Calculated properties

With r2SCAN, we obtain for AlB2-type YB2 an a of 3.300 Å and a lattice parameter c of 3.863 Å. Measurements on it find a = 3.304, c = 3.843 Å (polycrystal, X-ray diffraction). With PBEsol, we obtain for Ge on the Al site in Mo-Pt-Al compound Mo6PtAl (Pm-3) (1 of 4 replaced) an a of 4.934 Å, a mean dopant–neighbour distance over the 12 closest atoms of 2.749 Å and a relative change in volume per atom of -0.077 %. With PBEsol, we obtain for Se on the N site (site 2 of 8) in Si3Ge3N8 (Pm) (Se doping level: 6.25%) an a of 7.951 Å, a unit-cell edge length b of 2.993 Å, a lattice parameter c of 8.127 Å, a mean dopant–neighbour distance over the 3 closest atoms of 2.427 Å and a relative change in volume per atom of 3.452 %. With PBEsol, we obtain for InGaSTe (Pmn2_1) an a of 4.076 Å, a unit-cell edge length b of 10.64 Å, a lattice parameter c of 4.619 Å, a ρ_calc of 5.703 g/cm^3, a ⟨dNN⟩ of 2.590 Å and a shortest interatomic contact of 2.522 Å. Calculations on CdZn5Se5Te (Cm) with r2SCAN yield an a of 15.24 Å, a unit-cell edge length b of 4.104 Å and a lattice parameter c of 9.830 Å. Calculations on GaAlP2 (gallium aluminum phosphide) (P-4m2) with PBE yield an a of 3.895 Å and a lattice parameter c of 5.502 Å. Calculations on Sb on the Se site (site 3 of 5) in CdZn4Se5 (cadmium zinc selenide) (R3m) (Sb doping level: 20%) with PBEsol yield an a of 4.037 Å, a lattice parameter c of 51.83 Å, a mean dopant–neighbour distance over the 4 closest atoms of 2.635 Å and a relative change in volume per atom of 3.780 %. Calculations on a (0001) film of Ni (about 8 Å thick) with LDA yield an a of 2.419 Å, a ⟨dNN⟩ of 2.408 Å and a thickness excluding van der Waals radii of 5.909 Å. With r2SCAN+D3(BJ), we obtain for I substituting for Se (site 3 of 4) in Bi5SbSe4Te5 (P3m1) (25% I) an a of 4.371 Å, a lattice parameter c of 30.05 Å, a mean dopant–neighbour distance over the 3 closest atoms of 3.214 Å and a relative change in volume per atom of 4.252 %. With PBEsol, we obtain for NaGaTe2 (sodium gallium telluride) (I4/mcm) an a of 8.085 Å, a lattice parameter c of 6.745 Å, a ρ_calc of 5.241 g/cm^3, a ⟨dNN⟩ of 2.832 Å and a shortest interatomic contact of 2.652 Å. Experiment gives it a = 8.22 Å. With r2SCAN, we obtain for hcp Al an a of 2.813 Å and a lattice parameter c of 4.654 Å. With r2SCAN, we obtain for K4HgP2 (potassium mercury phosphide) (R-3m) an a of 5.654 Å and a lattice parameter c of 27.13 Å. As measured, K4HgP2 (R-3m) has a = 5.671 Å (single crystal, single-crystal X-ray diffraction). Calculations on Hf on the Ti site in TiNi3As4 (titanium nickel arsenide) (P-3m1) (1 of 4 replaced) with PBEsol yield an a of 3.569 Å, a lattice parameter c of 10.66 Å, a mean dopant–neighbour distance over the 8 closest atoms of 2.694 Å and a relative change in volume per atom of 1.086 %. Calculations on Cd2SeSO8 (Pm) with PBE yield an a of 4.992 Å, a unit-cell edge length b of 6.611 Å and a lattice parameter c of 5.013 Å. Calculations on W4S7Se (P3m1) with PBE+D3(BJ) yield an a of 3.169 Å and a lattice parameter c of 24.45 Å. With PBE, we obtain for Si on the I site (site 4 of 4) in triclinic KIO3 (Si doping level: 12.5%) an a of 7.761 Å, a unit-cell edge length b of 7.745 Å, a lattice parameter c of 7.760 Å, a mean dopant–neighbour distance over the 3 closest atoms of 1.584 Å and a relative change in volume per atom of -0.009 %.